Zn2SiGePAs3 (space group No. 1) was studied in HSE06 hybrid DFT, where its mean atomic volume equals 21 Å³/atom.
Within r2SCAN meta-GGA, CaCu3B2 (space group P6/mmm) is found to have a mean atomic volume of 12 Å³/atom.
Within MS0, K2OsO2BrCl3 (space group Fmm2) is found to have a mean atomic volume of 25 Å³/atom.
Within r2SCAN meta-GGA, GaAl2As2Sb (space group No. 44) is found to have a mean atomic volume of 25 Å³/atom.
V4Mn2Ir5Ru (space group No. 139) was studied in HSE06 hybrid DFT (remark: doubtful: it relaxed to a cell whose proportions differ from the given one's by over 8%), where its mean atomic volume equals 14 Å³/atom.
Within optB86b-vdW, RhPt2 (space group No. 71) is found to have a mean atomic volume of 15 Å³/atom.
Within MACE-MPA-0 (machine-learned potential), Cd3ZnS4 (space group R3m) is found to have a mean atomic volume of 25 Å³/atom.
ordered Mg0.5Zn0.5Se (space group No. 115) ((001) biaxial strain, ε = +1.5%) was studied in WC, where its mean atomic volume equals 25 Å³/atom.
Within Stillinger-Weber (force field), 15R-ZnS (space group R3m) (+1.6% biaxial strain in the (0001) plane) is found to have a mean atomic volume of 20 Å³/atom. In experiments on unstrained ZnS (15-layer polytype, R3m), the volume is 19.85 Å³/atom (diffraction).
Within r2SCAN meta-GGA, tetragonal CsO2 (space group No. 139) is found to have a mean atomic volume of 23 Å³/atom. In experiments on CsO2 (I4/mmm), the volume is 24.55 Å³/atom (diffraction).
Within MACE-MPA-0 (machine-learned potential), Pb2HgSeS2 (space group No. 15) is found to have a mean atomic volume of 28 Å³/atom.
Within r2SCAN meta-GGA, RhSbSe (space group No. 198) (P = 10 GPa) is found to have a mean atomic volume of 19 Å³/atom.
Within PET-OMAD-S (machine-learned potential), AuGaS2 (space group R-3m) is found to have a mean atomic volume of 20 Å³/atom.
Within DFT (PBEsol), YAgZn (space group P-6m2) is found to have a mean atomic volume of 20 Å³/atom.
NiAs-type IrSn was studied in SOGGA, where its mean atomic volume equals 19 Å³/atom. In the lab, it shows a volume of 19.05 Å³/atom (diffraction).
PdSnTe2 (space group No. 166) was studied in r2SCAN meta-GGA, where its mean atomic volume equals 26 Å³/atom.
Within HSE12s, Sr4AgAu3P2Sb2 (space group No. 44) is found to have a mean atomic volume of 26 Å³/atom.
Within PET-OMat-S (machine-learned potential), Ba3MoO6 (space group No. 148) is found to have a mean atomic volume of 19 Å³/atom.
Within r2SCAN meta-GGA, GaAl4N2P3 (space group No. 119) ((001) biaxial strain, ε = +0.8%) is found to have a mean atomic volume of 16 Å³/atom.
Ca3As2P (space group P-62m) (+0.75% uniaxial strain along [0001]) was studied in r2SCAN meta-GGA, where its mean atomic volume equals 26 Å³/atom.
CdHfN2 (space group R-3m) was studied in WC, where its mean atomic volume equals 13 Å³/atom.
KBiSSe (space group R3m) was studied in r²SCAN+D3(BJ), where its mean atomic volume equals 28 Å³/atom.
BaPbZnO2Br2 (space group No. 8) was studied in r²SCAN+rVV10, where its mean atomic volume equals 23 Å³/atom.
YGaO3 (space group Pcca) was studied in r²SCAN+D3(BJ)-ATM, where its mean atomic volume equals 12 Å³/atom.
Within HSE06 hybrid DFT, A15 V3Pt (space group Pm-3n) (+1.6% biaxial strain in the (001) plane) is found to have a mean atomic volume of 14 Å³/atom. Experiment gives unstrained V3Pt (Pm-3n) a volume of 13.95 Å³/atom (diffraction).
Ba2SnSbO6 (space group No. 225) was studied in OFR2, where its mean atomic volume equals 15 Å³/atom.
Ba2AuO2Br (space group R-3m) was studied in r2SCAN meta-GGA, where its mean atomic volume equals 27 Å³/atom.
Within DFT-LDA, TiGe2 (space group I4/mmm) is found to have a mean atomic volume of 15 Å³/atom. When TiGe2 (Fddd) is measured, the volume is 15.97 Å³/atom (diffraction).
Within PBE0, MgCu2HfTe4 (space group No. 121) is found to have a mean atomic volume of 30 Å³/atom.
Within HSE06 hybrid DFT, Li4CuNBrCl (space group No. 44) is found to have a mean atomic volume of 16 Å³/atom.
Within SevenNet-l3i5 (machine-learned potential), TaInF6 (space group No. 225) is found to have a mean atomic volume of 25 Å³/atom.
Within DFT (PBEsol), Y2Ni2Te (space group No. 187) ((0001) biaxial strain, ε = -1%) is found to have a mean atomic volume of 21 Å³/atom.